Simulation summary

formula & symmetry & case & method & remark & result & experiment \\
\hline
Cd₃Mg₃SSe₅ & P3m1 & - & DFT-PBEsol & - & elastic Debye temperature 207.9 K & - \\
cubic CsGeI3 & Pm-3m & - & TPSS & - & calculated smallest direct gap 0.733 eV & CsGeI3 (R3m): band gap 1.6 eV \\
PbMnCl₂I₂ & - & free-standing 2D crystal & HSE03 & - & calculated band gap 3.45 eV & - \\
Mn₂PdZn & P4/mmm & - & PET-OMat-S (machine-learned potential) & not the ground state & elastic constant C11 104.1 GPa; elastic constant C12 128.4 GPa; elastic constant C13 101.1 GPa; elastic constant C33 152.8 GPa; elastic constant C44 75.39 GPa & - \\
CuPb₂Sn₂ & Ccc2 & - & PET-OMAD-S (machine-learned potential) & - & energy of formation 0.05 eV per atom & - \\
MoSeTe & - & sheet & DFT-HSE06 & doubtful & ionization potential 5.91 eV & - \\
Ca₄HfN₄ & P-1 & - & PBE0@PBE & - & calculated smallest direct gap 3.047 eV & - \\
LAO & I4/mcm & - & PBE0@PBE & - & calculated smallest direct gap 6.059 eV & LaAlO3 (perovskite, R-3c): band gap 5.6 eV \\
V₆OsGe & Pm-3 & - & MACE-MPA-0 (machine-learned potential) & - & energy of formation -0.34 eV per atom & - \\
TiMoC & R3m & - & DFT-PBE & - & volume 12.8 Å³ per atom & - \\
YSc₂InN₄ & I-4m2 & (110) in-plane biaxial strain of +2.4%, no out-of-plane cell relaxation & PET-OMat-S (machine-learned potential) & - & energy relative to the unstrained cell 17.85 meV/atom; mean in-plane stress, positive in tension 9.012 GPa & - \\
cubic lanthanum titanium trioxide & - & keeping the InTiO₃ lattice & DFT (LDA) & - & density of states within about 0.2 eV of the Fermi level 0.402 states/eV per atom & - \\
cubic perovskite sodium tantalum oxide & - & under 8 GPa & DFT (LDA) & doubtful & mean electron mass 0.37 electron masses & - \\
Zn2SSe & P3m1 & - & GLLB-SC & - & calculated band gap 2.83 eV & - \\
Ru₂PtNiGe₄ & Pm & -2% strain applied along the [100] axis & DFT-PBEsol & - & volume 14.6 Å³ per atom & - \\
boron antimonide & P4/nmm & - & rev-vdW-DF2 & - & volume 18.2 Å³ per atom & - \\